DFT results

With PBEsol, we obtain for Pb2SeSO6 [Pm] (+1% biaxial strain in the (010) plane) a volume per atom of 15.2 Å^3/atom.
With GFN1-xTB (tight binding), we obtain for ordered AlP0.5As0.25Sb0.25 [Pmm2, #25] (+1.5% uniaxial strain along [001]) (remark: without LO-TO splitting) a highest optical phonon frequency at Γ of 406 cm⁻¹.
Calculations on GaSi2 [P-3m1, #164] with r²SCAN yield a volume per atom of 15.7 Å^3/atom.
With PBE, we obtain for Zn4Ni13Dy6 [Im-3m, #229] a formation energy per atom of -0.46 eV/atom.
Calculations on Zr2PbSrO6 [I-42m, #121] (+2% uniaxial strain along [100]) with PBE0@PBE yield a theoretical E_g of 5.43 eV.
With PET-OMAD-S (machine-learned potential), we obtain for CoTiSn [P63/mmc] (+1.5% biaxial strain in the (10-10) plane) an E_strained − E_unstrained of 3.431 meV atom⁻¹ and a ⟨σ_∥⟩ (tension positive) of 2.260 GPa.
With MEAM (force field), we obtain for Ni2CoMn [Pmmm, #47] (-2% uniaxial strain along [100]) an E_strained − E_unstrained of 3.167 meV atom⁻¹ and an axial stress under uniaxial loading (tensile positive) of -4.625 GPa.
Calculations on ordered Ba0.5Sr0.5TiO3 [I4mm, #107] (-1.2% biaxial strain in the (001) plane) with PBEsol yield a volume per atom of 12.1 Å^3/atom.
Calculations on Al2Ga4Sb2PN3 [Pm, #6] (+1.6% uniaxial strain along [001]) with PBEsol yield a N(E) within ~0.4 eV of E_F of 0.222 states/eV per atom and an axial stress under uniaxial loading (tensile positive) of 1.911 GPa.
Calculations on Ni4PdCoFe2 [C2/m, #12] (+0.75% uniaxial strain along [010]) with PBE yield a volume per atom of 11.8 Å^3/atom.
Calculations on an isolated sheet of ordered Hf0.5Zr0.5S2 (-1% biaxial strain in its plane) with PBEsol yield a mean NN distance of 2.529 Å, a distance between the outermost atomic planes of 2.941 Å, a distance from sulfur to the closest atom in its first coordination shell of 2.523 Å and a largest S–ligand distance in the first coordination shell of 2.542 Å.
Calculations on Ni3Fe3Se8 [C2/m, #12] with MACE-MPA-0 (machine-learned potential) yield a formation energy per atom of -0.25 eV/atom.
With GLLB-SC, we obtain for Ga2B3N3P2 [Cm, #8] (at 10 GPa) a theoretical E_g of 1.66 eV.
Calculations on cubic diamond (carbon) (at 8 GPa) with GFN1-xTB (tight binding) yield a volume per atom of 5.5 Å^3/atom. As measured, C (Fd-3m) at ambient pressure has a volume of 5.67 Å³/atom (diffraction).
Calculations on C15 Co2Nb [Fd-3m, #227] (+1% biaxial strain in the (001) plane) with PET-MAD-S 1.6 (machine-learned potential) yield an E_strained − E_unstrained of 2.378 meV atom⁻¹ and a ⟨σ_∥⟩ (tension positive) of 3.064 GPa.
Calculations on B2 RuZr (at 5 GPa) with revPBE yield a volume per atom of 17.3 Å^3/atom. When RuZr (Pm-3m) at ambient pressure is measured, the volume is 17.21 Å³/atom (diffraction).
With PBEsol, we obtain for monoclinic potassium hexabromostannate(IV) (-1.5% biaxial strain in the (001) plane, other dimensions held) (remark: doubtful) a hole effective mass (harmonic mean over directions) of 2.627 mₑ.
With HSE06@PBE, we obtain for cadmium difluoride (CdF2) [P4_2/mnm, #136] a theoretical direct band gap of 4.816 eV. Experiment gives CdF2 (Fm-3m) a smallest direct gap of 8.7 eV.
With PBE, we obtain for ZrSr2O4 [Pbam, #55] (+1% biaxial strain in the (010) plane, other dimensions held) a mean NN distance of 2.246 Å, a distance from strontium to the closest atom in its first coordination shell of 2.522 Å and a largest Sr–ligand distance in the first coordination shell of 2.972 Å.
Calculations on Fe6MgO8 [Fm-3m, #225] with PBE+U yield a volume per atom of 13.9 Å^3/atom.
With CHGNet 0.3.0 (machine-learned potential), we obtain for B2 RuSc [Pm-3m, #221] (+1.5% biaxial strain in the (001) plane) a volume per atom of 16.7 Å^3/atom. Experimentally, unstrained RuSc (Pm-3m) has a volume of 16.43 Å³/atom (diffraction).
Calculations on ordered Sn0.5Ge1.5SiN4 [Imm2, #44] (-2% biaxial strain in the (001) plane) with PBEsol yield a volume per atom of 9.7 Å^3/atom.
Calculations on CSi5 [P3m1, #156] with PET-OMat-S (machine-learned potential) yield a formation energy per atom of 0.25 eV/atom.
With PBE, we obtain for InNaGeS4 [P6_3, #173] a volume per atom of 30.5 Å^3/atom.
Calculations on Al3P2As [P3m1, #156] (-1% uniaxial strain along [0001]) with PBEsol yield a lowest zone-center optical phonon frequency (negative if imaginary) of 73.31 cm⁻¹ and an ε_∞ (isotropic average) of 8.697.
With PBE, we obtain for ordered In0.5Al0.5Sb [P-4m2, #115] (-2.25% biaxial strain in the (001) plane, other dimensions held) a theoretical E_g of 0.51 eV.
With PBEsol, we obtain for t-zirconium(IV) oxide (+1% uniaxial strain along [110]) a static dielectric constant of 55.9. In experiments on unstrained ZrO2 (tetragonal, P42/nmc), the static permittivity is 26 (ceramic, 298 K, at 100 kHz).
Calculations on WAlCAs [P3m1, #156] with PBEsol yield a product of resistivity and electron mean free path in the ab plane of 12.81 10⁻¹⁶ Ω m² and a product of resistivity and electron mean free path along the c direction of 4.880 10⁻¹⁶ Ω m².
Calculations on Zn2AgCo [P4/mmm, #123] with WC (remark: doubtful) yield a N(E) within ~0.2 eV of E_F of 0.521 states/eV per atom.
Calculations on CaZrMn2Co2 [Imm2] (+2% biaxial strain in the (001) plane) with PBEsol yield a unit-cell parameter a of 5.079 Å, a b of 5.160 Å, a c of 6.699 Å, a mass per unit volume of 6.792 g cm⁻³, a mean NN distance of 2.561 Å and a distance from zirconium to the closest atom in its first coordination shell of 2.761 Å.
Calculations on ordered CdS0.5Se0.5 [P-4m2, #115] with PBE yield a hole effective mass (harmonic mean over directions) of 0.209 mₑ.
With PBEsol, we obtain for cubic strontium magnesium tungstate a theoretical E_g of 2.87 eV. When Sr2MgWO6 (I4/m) is measured, the band gap is 3.6 eV (powder, diffuse reflectance).